DFT results

| Compound | Symmetry | Case | experiment | Functional | Result |
|---|---|---|---|---|---|
| Sc₂Fe₄SiGeC₂ | Amm2, orthorhombic | - | - | r2SCAN+rVV10 | formation energy per atom -0.32 eV atom⁻¹ |
| Sr₄RhAg₃ | R-3m, rhombohedral | on the lattice of Ca4RhAg3 | - | LAK | mean density of states in a window of roughly ±0.2 eV centred on EF 0.488 states/eV per atom |
| Cd5Be2S6Se | R3m | - | - | r2SCAN meta-GGA | formation energy per atom -0.80 eV atom⁻¹ |
| TiTa2VS8 | P2/m | - | - | vdW-DF2 | mean density of states in a window of roughly ±0.4 eV centred on EF 0.524 states/eV per atom; electron spin polarization in an energy window around EF 23.53 %; maximum local spin moment 1.317 Bohr magnetons |
| Al8PAs3Sb4 | C2 | - | - | DFT (PBEsol) | minimum optical phonon frequency ω_min at the Γ point (imaginary modes negative) 55.75 cm⁻¹ |
| SrPdSe | I41md | - | - | r2SCAN meta-GGA | cell volume per atom 23.7 Å^3/atom |
| BaSc₂S₄O₁₂ | P-1, triclinic | - | - | MACE-MPA-0 (machine-learned potential) | formation energy per atom -2.26 eV atom⁻¹ |
| In₄N₃P | Cm, monoclinic | +0.8% biaxial strain in the (001) plane | - | GFN1-xTB (tight binding) | cell volume per atom 19.8 Å^3/atom |
| beta-TaRu | - | at 1.5 GPa | TaRu (Pm-3m) at ambient pressure: volume = 16.19 Å³/atom (diffraction) | r2SCAN-L | cell volume per atom 15.8 Å^3/atom |
| LaCoGe | P4/nmm | -0.75% biaxial strain in the (001) plane | unstrained LaCoGe (P4/nmm): volume = 20.60 Å³/atom (diffraction) | DFT (PBEsol) | cell volume per atom 19.7 Å^3/atom |
| In₃Ga₃Se₄Te₂ | Cm, monoclinic | - | - | PBE0+SOC | calculated minimum direct energy gap 1.706 eV |
| IrCo₂Ni₂ | C2/m, monoclinic | - | - | vdW-DF2 | cell volume per atom 12.7 Å^3/atom |
| Ti₂MoCo₆Ni₃ | R3m, rhombohedral | - | - | EAM (force field) | G_Hill 37.05 GPa; modulus of elasticity (Hill average) 102.4 GPa; elastic stiffness constant C11 198.2 GPa; elastic stiffness constant C12 151.1 GPa; elastic stiffness constant C13 85.33 GPa; elastic stiffness constant C33 265.6 GPa |
| PbSrSn2O6 | P4/mmm | at 6 GPa | - | DFT (PBEsol) | cell volume per atom 12.9 Å^3/atom |
| NbMoTi₂O₈ | C222, orthorhombic | - | - | r2SCAN meta-GGA | cell volume per atom 12.3 Å^3/atom |
| Ta₃WSi₃ | R3m, rhombohedral | - | - | DFT (PBEsol) | calculated band-gap energy 0.00 eV |